Simulation summary

## CaAg2GeS4 in I222
r2SCAN meta-GGA results
most intense Raman peak: 356 cm^-1
percent of the area under the Raman spectrum due to the strongest band: 55
scattering efficiency of the strongest Raman line: 3500 ×10⁻⁹ per cm per sr
total Raman scattering efficiency: 6400 ×10⁻⁹ per cm per sr
isotropic average of the electronic dielectric tensor: 6.27

## bixbyite Dy2O3, O 1s level
HSE06 hybrid DFT results
binding energy with respect to the top of the valence band: 525.99 eV

## Bi2(CO3)3 in I2_13, free carriers (electrons)
HSE06 + SOC results
thermopower at room temperature for a doping level of 1e+18 cm⁻³: -638 μV/K
thermopower at room temperature for a doping level of 1e+19 cm⁻³: -440 μV/K
thermopower at room temperature for a doping level of 1e+20 cm⁻³: -244 μV/K
thermopower at room temperature for a doping level of 1e+21 cm⁻³: -71 μV/K

## α-ZrNBr, at 600 K
r2SCAN+rVV10 results
100 × F_cubic/F_harmonic at classical thermal displacements: 18
100 × τ_4ph⁻¹/τ_total⁻¹ for heat-carrying modes: 24
100 × κC/(κP + κC): 4

## Y4GeO8 in Pnma, at 300 K
r2SCAN meta-GGA results
frequency ω at which the normalized cumulative κL of 100 nm grains reaches 50%: 87 cm^-1
frequency ω at which the normalized cumulative κL of 100 nm grains reaches 90%: 233 cm^-1

## Zn2Ti3O8 in C2/m, electrons
r2SCAN + SOC results
thermopower at 900 K for a doping level of 1e+18 cm⁻³: -741 μV/K
thermopower at 900 K for a doping level of 1e+19 cm⁻³: -543 μV/K
thermopower at 900 K for a doping level of 1e+20 cm⁻³: -347 μV/K
thermopower at 900 K for a doping level of 1e+21 cm⁻³: -170 μV/K

## Na2Cr2O7 in P-1
r2SCAN meta-GGA results
maximum phonon frequency: 1050 cm^-1
highest zone-centre LO frequency: 1047 cm^-1
centroid of the phonon DOS: 383 cm^-1
Debye temperature ΘD based on the mean phonon frequency ⟨ω⟩: 734 K
width of the largest phonon bandgap: 223 cm^-1
ZPVE: 71.2 meV atom⁻¹

## SiO2 in R-3, holes
HSE06 + SOC results
remark: The holes are so heavy that they may hop rather than move in bands, which the calculation assumes
maximum power factor per unit relaxation time (PF/τ) at room temperature: 8.1 ×10¹⁰ W/(m K² s)
maximum power factor per unit relaxation time (PF/τ) at 600 K: 9.4 ×10¹⁰ W/(m K² s)
maximum power factor per unit relaxation time (PF/τ) at 900 K: 11 ×10¹⁰ W/(m K² s)

## Tl6SCl4 in P4/mnc
r2SCAN+rVV10 results
298 K rms displacement ⟨u_c²⟩^(1/2) of thallium atoms: 0.172 Å
rms displacement of Tl perpendicular to c at 298 K: 0.177 Å
298 K rms displacement ⟨u_c²⟩^(1/2) of sulfur atoms: 0.121 Å
rms displacement of S perpendicular to c at 298 K: 0.139 Å
298 K rms displacement ⟨u_c²⟩^(1/2) of chlorine atoms: 0.180 Å
rms displacement of Cl perpendicular to c at 298 K: 0.172 Å

## swedenborgite (NaBe4SbO7)
r2SCAN meta-GGA results
ordinary index of refraction no (E ⊥ c): 1.767
index of refraction for c-polarized light: 1.764
measured: refractive index 1.772 (swedenborgite, single crystal, at 589 nm, in the basal plane), refractive index 1.77 (at 589 nm, along c)

## Y2Zr2O7 in C2/m
r2SCAN meta-GGA results
remark: without LO-TO splitting
top zone-centre optical mode: 833 cm^-1

## La2MoO6 in I41/acd, at 300 K
r2SCAN meta-GGA results
lattice thermal conductivity (κl) along [100]: 3.5 W/(m K)
κL along b: 3.5 W/(m K)
lattice thermal conductivity κl in the c direction: 2.4 W/(m K)

## AgMg2InSe4 in Cm
r2SCAN+rVV10 results
mean on-site interatomic force constant (IFC) for Ag: 53 N/m
mean on-site interatomic force constant (IFC) for Mg: 97 N/m
mean on-site interatomic force constant (IFC) for In: 134 N/m
mean on-site interatomic force constant (IFC) for Se: 115 N/m

## calcite-type InBO3 in R-3c
r2SCAN meta-GGA results
a-axis CTE at room temperature: 1.2 ppm/K
b-axis CTE at room temperature: 1.2 ppm/K
axial thermal expansivity αc at room temperature: 12.3 ppm/K

## TlAgS in Pnma
r2SCAN meta-GGA results
root-mean-square displacement of Tl along one axis at 298 K: 0.176 Å
root-mean-square displacement of Ag along one axis at 298 K: 0.181 Å
root-mean-square displacement of S along one axis at 298 K: 0.161 Å

## ZnSO4·H2O in C2/c
r2SCAN meta-GGA results
vibrational free energy F_vib at T = 50 K: 139 meV atom⁻¹
vibrational free energy F_vib at T = 100 K: 138 meV atom⁻¹
vibrational free energy F_vib at T = 200 K: 131 meV atom⁻¹
vibrational free energy F_vib at T = 298 K: 118 meV atom⁻¹
vibrational free energy F_vib at T = 600 K: 51 meV atom⁻¹
vibrational free energy F_vib at T = 1000 K: -84 meV atom⁻¹

## Sr2AlRuO6 in Fm-3m
r2SCAN meta-GGA results
vibrational free energy F_vib at T = 50 K: 64 meV atom⁻¹
vibrational free energy F_vib at T = 100 K: 63 meV atom⁻¹
vibrational free energy F_vib at T = 200 K: 54 meV atom⁻¹
vibrational free energy F_vib at T = 298 K: 37 meV atom⁻¹
vibrational free energy F_vib at T = 600 K: -50 meV atom⁻¹
vibrational free energy F_vib at T = 1000 K: -222 meV atom⁻¹

## Cu2Al2Te3Se in C2
r2SCAN+rVV10 and r2SCAN results
single-crystal elastic constant C44: 37.3 GPa
single-crystal elastic constant C55: 25.2 GPa
single-crystal elastic constant C66: 38.5 GPa
single-crystal elastic constant C15: -10.5 GPa
single-crystal elastic constant C25: 1.0 GPa
single-crystal elastic constant C35: 9.2 GPa

## Ag3AuSe2 in R32
r2SCAN meta-GGA results
single-crystal elastic constant C11: 64.8 GPa
single-crystal elastic constant C12: 50.9 GPa
single-crystal elastic constant C13: 48.3 GPa
single-crystal elastic constant C33: 156 GPa
single-crystal elastic constant C44: 4.9 GPa
single-crystal elastic constant C14: -1.6 GPa

## MgGa2SnAs4 in I-42m, holes in the valence band
HSE06 + SOC results
thermopower at 900 K for a doping level of 1e+18 cm⁻³: 639 μV/K
thermopower at 900 K for a doping level of 1e+19 cm⁻³: 444 μV/K
thermopower at 900 K for a doping level of 1e+20 cm⁻³: 256 μV/K
thermopower at 900 K for a doping level of 1e+21 cm⁻³: 114 μV/K

## Sb2TeSe2 in R3m
r2SCAN + SOC results
remark: The undoped crystal's own electrons and holes change the coefficient by 10 μV/K or more up to 10¹⁹ per cm³ at 600 K and up to 10²⁰ at 900 K, and the second set's often at heavier doping and lower temperature too. Those values hang on the gap, and on giving electrons and holes the same relaxation time. r2SCAN usually makes a gap too narrow. HSE06 gives these bands a gap of 0.32 eV
ni at room temperature: 5.9e+16 cm⁻³
ni at 600 K: 2.1e+18 cm⁻³
ni at 900 K: 1.1e+19 cm⁻³

## CaFe2Si2 in I4/mmm, Fe 2p core level, reference: LaFePO, in space group 129
r2SCAN meta-GGA results
binding energy EB (EF = 0): 707.13 eV
core-level shift (CLS): 0.33 eV
core-level binding energy shift due to initial-state effects: 0.50 eV
core-hole screening contribution to the binding energy shift: -0.18 eV

## CaTiGeO5 in C2/c, electrons
HSE06 + SOC results
thermopower at 900 K for a doping level of 1e+18 cm⁻³: -724 μV/K
thermopower at 900 K for a doping level of 1e+19 cm⁻³: -526 μV/K
thermopower at 900 K for a doping level of 1e+20 cm⁻³: -334 μV/K
thermopower at 900 K for a doping level of 1e+21 cm⁻³: -173 μV/K

## 1T-Li2MnO2
r2SCAN+U results
mean vibrational wavenumber of the Li sublattice: 480 cm^-1
mean vibrational wavenumber of the Mn sublattice: 179 cm^-1
mean vibrational wavenumber of the O sublattice: 370 cm^-1

## SbSiSe3 in R-3, free carriers (electrons)
r2SCAN + SOC results
remark: The undoped crystal's own electrons and holes change the coefficient by 10 μV/K or more up to 10¹⁸ per cm³ at 900 K, and the second set's often at heavier doping and lower temperature too. Those values hang on the gap, and on giving electrons and holes the same relaxation time. r2SCAN usually makes a gap too narrow. HSE06 gives these bands a gap of 0.89 eV
thermopower at 600 K for a doping level of 1e+18 cm⁻³: -429 μV/K
thermopower at 600 K for a doping level of 1e+19 cm⁻³: -250 μV/K
thermopower at 600 K for a doping level of 1e+20 cm⁻³: -159 μV/K
thermopower at 600 K for a doping level of 1e+21 cm⁻³: -91 μV/K

## Bi2CuScS5 in Cmc2_1
r2SCAN + SOC results
remark: The undoped crystal's own electrons and holes change the coefficient by 10 μV/K or more up to 10¹⁸ per cm³ at 600 K and up to 10¹⁹ at 900 K, and the second set's often at heavier doping and lower temperature too. Those values, of which some even have their sign reversed, hang on the gap, and on giving electrons and holes the same relaxation time. r2SCAN usually makes a gap too narrow. HSE06 gives these bands a gap of 1.32 eV
intrinsic thermopower at 600 K: -192 μV/K
intrinsic thermopower at 900 K: -145 μV/K

## Ba3Sr9Al4O16F4 in P422
r2SCAN meta-GGA results
hole–LO-phonon Fröhlich coupling αh: 6.09
averaged LO-phonon energy ELO: 51 meV

## RbLuSe2 in R-3m, free carriers (electrons)
r2SCAN + SOC results
thermopower at 900 K for a doping level of 1e+18 cm⁻³: -672 μV/K
thermopower at 900 K for a doping level of 1e+19 cm⁻³: -474 μV/K
thermopower at 900 K for a doping level of 1e+20 cm⁻³: -279 μV/K
thermopower at 900 K for a doping level of 1e+21 cm⁻³: -112 μV/K

## BaAg2SnSe4 in I222, holes in the valence band
r2SCAN + SOC results
remark: The undoped crystal's own electrons and holes change the coefficient by 10 μV/K or more up to 10¹⁸ per cm³ at 600 K and up to 10¹⁹ at 900 K, and the second set's often at heavier doping and lower temperature too. Those values hang on the gap, and on giving electrons and holes the same relaxation time. r2SCAN usually makes a gap too narrow. HSE06 gives these bands a gap of 0.88 eV
thermopower at room temperature for a doping level of 1e+18 cm⁻³: 374 μV/K
thermopower at room temperature for a doping level of 1e+19 cm⁻³: 186 μV/K
thermopower at room temperature for a doping level of 1e+20 cm⁻³: 57 μV/K

## Zn2Sn2As3N in C2
r2SCAN meta-GGA results
volume per atom: 21.7 Å³ per atom

## Cs2RbAs in P6_3/mmc
r2SCAN+rVV10 results
298 K rms displacement ⟨u_c²⟩^(1/2) of cesium atoms: 0.182 Å
rms displacement of Cs perpendicular to c at 298 K: 0.231 Å
298 K rms displacement ⟨u_c²⟩^(1/2) of rubidium atoms: 0.352 Å
rms displacement of Rb perpendicular to c at 298 K: 0.171 Å
298 K rms displacement ⟨u_c²⟩^(1/2) of arsenic atoms: 0.179 Å
rms displacement of As perpendicular to c at 298 K: 0.166 Å

## TiP2S6 in Fdd2, at 600 K
r2SCAN meta-GGA results
median velocity of phonons carrying heat along the best-conducting direction: 2.3 km/s
τ_median of heat carriers along the axis of largest κ: 7.3 ps